DFT results

Compound & Space group & Case & Method & Volume [Å³/atom] & observed \\
\hline
TaNbC2 & P4/mmm & - & MACE-MPA-0 (machine-learned potential) & 11.3 & - \\
PdNi3Ge2Si2 & Pm & - & DFT (PBE) & 13.8 & - \\
hexagonal Al2V & P6/mmm & - & DFT (LDA) & 14.1 & - \\
monoclinic Ti3MgSr4O10 & Cm & - & DFT (PBEsol) & 14.2 & - \\
cubic WC & F-43m & - & SCAN & 12.6 & WC (P-6m2): volume 10.38 Å³/atom (300 K, diffraction) \\
monoclinic CuSn5O6 & Pm & - & r²SCAN+D3(BJ) & 17.0 & - \\
cubic SnCuHg2 & Fm-3m & - & rev-vdW-DF2 & 22.5 & - \\
trigonal ordered Al0.5Sc0.5N & P3m1 & - & DFT (PBEsol) & 9.7 & - \\
monoclinic Bi3Sb3Se4Te5 & Cm & - & PBE+D3(BJ) & 30.3 & - \\
rhombohedral ordered In0.8Al0.2P & R3m & biaxial ε∥ = +1.2%, (10-10) plane & DFT (PBE) & 25.6 & - \\
tetragonal Fe9V2Ta & P4/mmm & - & DFT (PBE) & 12.1 & - \\
In3GaP4 & Cm & +0.5% biaxial strain in the (100) plane & DFT (PBE) & 25.2 & - \\
orthorhombic Al5GaAs6 & Pmm2 & -1% uniaxial strain parallel to [010] & PET-OMAD-S (machine-learned potential) & 22.8 & - \\
monoclinic Sc6YN7 & C2/m & biaxial ε∥ = -1%, (010) plane & DFT (PBEsol) & 11.5 & - \\
cubic AgCs2SbBr6 & - & - & DFT (PBEsol) & 34.1 & - \\
monoclinic SnSrAg2S4 & C2/m & - & DFT (r2SCAN) & 21.6 & - \\
AuAg2Cu2In7 & P2 & - & DFT (r2SCAN) & 20.5 & - \\
SnSiO4 & Cmmm & -3% biaxial strain in the (001) plane & SevenNet-l3i5 (machine-learned potential) & 9.8 & - \\
rhombohedral PtCdH6 & R-3 & at p = 3 GPa & DFT (PBEsol) & 8.3 & - \\
tetragonal SnHf2SiO8 & I-4m2 & biaxial ε∥ = +1%, (100) plane & SevenNet-l3i5 (machine-learned potential) & 12.4 & - \\
hexagonal AlLa2As3 & P-6m2 & at p = 1 GPa & PET-OMAD-S (machine-learned potential) & 25.1 & - \\
W & - & - & PET-OMat-S (machine-learned potential) & 16.2 & volume 15.85 Å³/atom (diffraction) \\
hexagonal VN & P6_3/mmc & - & DFT (r2SCAN) & 8.6 & VN (Fm-3m): volume 8.77 Å³/atom (diffraction) \\
orthorhombic ordered Cd0.25Zn0.75Te & Amm2 & - & AM05 & 29.6 & - \\
monoclinic Bi2CaBaSb2 & Cm & - & PET-OMAD-S (machine-learned potential) & 33.5 & - \\
rhombohedral Ga2MgSb2 & R-3m & - & DFT (LDA) & 25.1 & - \\
monoclinic Zn2Mg2SeTe3 & Pm & biaxial ε∥ = +1%, (001) plane & MACE-MPA-0 (machine-learned potential) & 31.0 & - \\
trigonal GaAlCu2O4 & P-3m1 & biaxial ε∥ = -2%, (0001) plane & MACE-MPA-0 (machine-learned potential) & 10.5 & - \\
rhombohedral CrW3O12 & R-3 & - & DFT (PBE) & 12.9 & - \\
orthorhombic TiZr2HfO8 & C222 & ordered C222 structure with 100% unlike-atom pairs & SevenNet-0+D3(BJ) (machine-learned potential) & 13.8 & - \\
LiNbO2 & P63/mmc & -1.2% uniaxial strain along [0001] & DFT (PBE) & 9.8 & unstrained LiNbO2 (P63/mmc): volume 9.66 Å³/atom (diffraction) \\
HfSnSe4 & P-3m1 & - & DFT (LDA) & 24.3 & - \\